BaNb4O6 in P4/mmm, No. 123, Ca-for-Ba substitution (Ca_Ba), site fraction 1/4 | HSE (remark: doubtful: it includes the strain energy of another functional's geometry) | substitutional energy: 0.9 eV
K2CdN12 in C2/m, No. 12, neutral Cd self-interstitial (Cd_i), cell size N_atoms = 45 | DD-r²SCANH | calculated widest gap in the density of states around E_F: 5.303 eV | calculated HOMO-LUMO energy gap ΔE_HL: 5.303 eV
RbNaCuAs in P21/m, No. 11, neutral Xe at an interstitial site (Xe_i), cell size N_atoms = 32 | DD-r²SCANH | calculated widest gap in the density of states around E_F: 1.706 eV | calculated HOMO-LUMO energy gap ΔE_HL: 1.706 eV
Nb2C in Pnma, (010) surface, 9.2 Å film | HSE | calculated E_g: 0.0 eV; vs experimental value: bulk NbC0.5 (alloy, orthorhombic): band gap = 0 eV (a metal, no gap)
La3Ta2N6 in I4/mmm, (101) surface, 7.9 Å film | optB88-vdW | calculated E_g: 0.0 eV
PdAg4Sn in C2/m | r²SCAN | cell length a: 9.292 Å | unit-cell parameter b: 4.346 Å | c lattice constant: 5.598 Å | volumetric mass density: 10.28 g/cm³ | mean nearest-neighbour (NN) spacing: 2.770 Å | lattice parameter β (conventional cell): 110.2 deg
CeTi2O6 in P-31m, No. 162 | HSE | formation energy from the elements: -3.3 eV atom⁻¹; vs experimental value: CeTi2O6 (C2/m): formation enthalpy = -2949 kJ/mol (298 K, oxide melt drop solution calorimetry)
(10-10)-oriented ZrNi2Sn surface in P63/mmc, No. 194, 3.7 Å thick film | PBEsol+DMFT | largest local d moment surviving at long times in the paramagnet: 0.081 μ_B | max. d-shell μ_inst: 0.995 μ_B | effective mass enhancement: 1.258
InGa4AlP6 in Pmm2, No. 25, neutral Al antisite on the Ga site (Al_Ga) (site 4 of 4), cell size N_atoms = 24 | HSE | calculated widest gap in the density of states around E_F: 2.167 eV | calculated HOMO-LUMO energy gap ΔE_HL: 2.167 eV
Ca2MgPd4Sb3 in P-4m2 | r²SCAN | average DOS within approximately ±0.4 eV of the Fermi level: 0.444 states/eV per atom
(100)-oriented VCr2Mn surface in I4/mmm, No. 139, 8.0 Å thick film | HSE | calculated E_g: 0.0 eV
NaAgZnCdIn2S6 in Pm, No. 6 | GGA-PBEsol | hole effective mass m_h* harmonically averaged over directions: 0.417 m_e | polycrystalline shear modulus in the Voigt-Reuss-Hill approximation: 14.95 GPa | E_VRH: 41.05 GPa | frequency of the highest optical mode at Γ in the computed cell: 355.9 cm^-1 | formation energy referenced to the Pm phases of NaAgCd2In2S6 and NaAgZn2In2S6: 1.429 meV/atom | ν_H: 0.373
(001)-oriented Ni4ZnO5 surface in Immm, No. 71, 21.9 Å thick film | rigid-ion Morse (force field) (remark: not the ground state) | γ_surf: 2.1 J/m²
Ti6RuCu5 in P4mm, No. 99, neutral Cu vacancy (V_Cu) (site 3 of 5), 48-atom simulation cell, with respect to the elemental phases | GGA-PBEsol | defect formation enthalpy ΔH_f: 1.4 eV
Zr4GaSi in I422, No. 97, In-for-Ga substitution (In_Ga), site fraction 1/4 | DFT-LDA | average DOS within approximately ±0.4 eV of the Fermi level: 0.873 states/eV per atom
Zr2TiGeO8 in Cmm2, No. 35 | DD-RSH-CAM | calculated widest gap in the density of states around E_F: 4.851 eV | calculated HOMO-LUMO energy gap ΔE_HL: 4.851 eV